Calculated properties

With r2SCAN, we obtain for a Sb-for-S substitution (next to 6 Sr) in tetragonal PbSr4S5 (space group I4/mmm) (1 of 25 replaced) an a of 4.283 Å, a c lattice constant of 30.36 Å, a mean dopant–neighbour distance over the 6 closest atoms of 3.188 Å and a relative change in volume per atom of 1.567 %.
Calculations on neutral S on the Hg site (site 3 of 3) in trigonal Zn2Hg3CdS6 (space group P3m1) (36-atom simulation cell) with HSE06 yield a theoretical maximum gap around the Fermi energy of 1.065 eV and a theoretical energy gap between occupied and unoccupied states of 1.065 eV.
With optB88-vdW, we obtain for tetragonal Ir5Mg2B2As (space group P4/mbm) a near-Fermi-level density of states (DOS, window half-width ≈ 0.4 eV) of 0.282 states/eV per atom.
Calculations on a neutral Al vacancy (site 1 of 3) in In2Ga3Al3Sb8 (space group P1) (32-atom cell, from the pure elements) with r2SCAN (remark: doubtful) yield an E_f of 2.44 eV.
Calculations on tetragonal VNb2HfC4 (space group I4/mmm) with r2SCAN+D3(BJ)-ATM+SOC yield a near-Fermi-level density of states (DOS, window half-width ≈ 0.4 eV) of 0.404 states/eV per atom.
With PBEsol, we obtain for tetragonal CuPt8 (space group I4/mmm) a near-Fermi-level density of states (DOS, window half-width ≈ 0.4 eV) of 1.308 states/eV per atom.
With PBEsol, we obtain for a Cr-for-Mo substitution in trigonal MoN (space group P3m1) (1 of 18 replaced) a near-Fermi-level density of states (DOS, window half-width ≈ 0.4 eV) of 0.548 states/eV per atom, a spin polarization ratio near the Fermi energy of 3.66 %, a net spin magnetisation per cell of 1.37 Bohr magnetons and a maximum spin magnetic moment on a single atom of 1.350 Bohr magnetons.
Calculations on the tetragonal NiNbGe(001) surface (space group I4/mmm) (film thickness 19.3 Å) with optB86b-vdW yield a work function Φ of 3.71 eV.
With optB86b-vdW+SOC, we obtain for tetragonal Np2Se5 (space group P42/nmc) (remark: doubtful: the k-mesh, or the interpolation on it, may be too coarse) a maximum spin magnetic moment on a single atom of 2.969 Bohr magnetons.
Calculations on a neutral Ni vacancy (site 3 of 4) in monoclinic Ni8Y3La (space group Cm) (36 atoms per supercell, pure elements as reference) with r2SCAN yield an E_f of 1.86 eV.
With HSE06, we obtain for the (110) surface of GdPdBi (space group F-43m) (11.8 Å film) a theoretical VBM–CBM gap of 0.00 eV. When bulk GdPdBi (F-43m) is measured, the band gap is 0.07 eV (polycrystal, thermal activation of resistivity above room temperature).
With HSE06, we obtain for Ba2ScPd4Sb3 (space group P-4m2) a formation energy from the elements of -1.01 eV/atom.
Calculations on the trigonal CaMg2PBi(11-20) surface (space group P3m1) (film thickness 6.7 Å) with HSE06 yield a theoretical VBM–CBM gap of 1.21 eV.
With r2SCAN+D3(BJ)-ATM, we obtain for a S-for-F substitution in monoclinic OsRb2F2Br4 (space group C2/m) (1 of 8 replaced) a net spin magnetisation per cell of 7 Bohr magnetons and a maximum spin magnetic moment on a single atom of 1.133 Bohr magnetons.
With Stillinger-Weber (force field), we obtain for hexagonal Zn3S2Te (space group P63mc) a volume per atom of 22.9 Å³ per atom.
Calculations on a Tl-for-Al substitution (site 2 of 2) in tetragonal Al4InLa5 (space group P4/mmm) (1 of 16 replaced) with r2SCAN yield a near-Fermi-level density of states (DOS, window half-width ≈ 0.4 eV) of 0.485 states/eV per atom.
With LDA, we obtain for the orthorhombic PtIr2(001) surface (space group Cmcm) (film thickness 9.6 Å) (remark: doubtful: it includes the strain energy of another functional's geometry) an E_surf of 3.06 J m-2.
With r2SCAN, we obtain for a Ta-for-vanadium substitution in 1T-VS2 (1 of 9 replaced) (remark: doubtful: it includes the strain energy of another functional's geometry) a substitutional energy of -0.83 eV.
With r2SCAN, we obtain for the trigonal GaInPt4Y2(10-10) surface (space group P-3m1) (film thickness 7.7 Å) an E_surf of 1.71 J m-2.
With BLYP, we obtain for the (100) surface of BaIn2Ir4Sn4 (space group I-42m) (10.6 Å film) a theoretical VBM–CBM gap of 0.00 eV.
Calculations on a Ti-for-Ta substitution (site 1 of 2) in monoclinic TaTe2 (space group C2/m) (1 of 9 replaced) with LDA yield a near-Fermi-level density of states (DOS, window half-width ≈ 0.4 eV) of 0.461 states/eV per atom.
Calculations on monoclinic Zn4La4Si3Ge (space group C2) with MACE-MPA-0 (machine-learned potential) yield a formation energy from the elements of -0.65 eV/atom.
With HSE06, we obtain for tetragonal GaInAsSb (space group P-4m2) a theoretical maximum gap around the Fermi energy of 0.234 eV and a theoretical energy gap between occupied and unoccupied states of 0.234 eV.
With PBEsol, we obtain for the (010) surface of Pb3Sn2SeTe4 (space group Imm2) (12.6 Å film) an E_surf of 0.21 J m-2.